Simulation summary

| crystal | symmetry | system | observed | method | mean atomic volume [A^3/atom] |
|---|---|---|---|---|---|
| CsLaSeTe | R3m | - | - | DFT-PBEsol | 38.1 |
| MoNb2Al9 | Fmmm | - | - | r²SCAN+SOC | 15.5 |
| NiAuIn | Imma | +2% uniaxial strain along [010] | - | OFR2 | 18.1 |
| YPd3Ga4 | P4/mmm | - | - | PET-OMat-S (machine-learned potential) | 18.7 |
| ZrIrRhIn | I-4m2 | - | - | DFT-PBEsol | 16.7 |
| In3NAs2 | P3m1 | - | - | DFT-PBEsol | 23.5 |
| Ta4Nb3V | P4/mmm | - | - | vdW-DF3-opt2 | 17.2 |
| Sc2Si | Cmcm | - | - | optB88-vdW | 20.4 |
| TaIrRhAl | I-4m2 | - | - | DFT-HSE06 | 14.7 |
| ordered Hf0.5Ti0.5O2 | I41md | - | - | PET-OMat-S (machine-learned potential) | 11.7 |
| PbO | P213 | - | PbO (P4/nmm): volume = 19.64 Å³/atom (2 K, diffraction) | CHGNet 0.3.0 (machine-learned potential) | 20.6 |
| ordered Mg0.5Zn0.5O | Pmmn | - | - | DFT-PBEsol | 9.5 |
| Ag3PdAl3 | I4mm | - | - | EAM (force field) | 17.1 |
| ordered Ga0.6Al0.4Sb | I-4m2 | - | - | DFT-PBEsol | 28.9 |
| Ba2NiN2 | Fmmm | - | - | DFT-r2SCAN | 21.5 |
| Pb2CdSnTe4 | R3m | - | - | DFT-r2SCAN | 32.5 |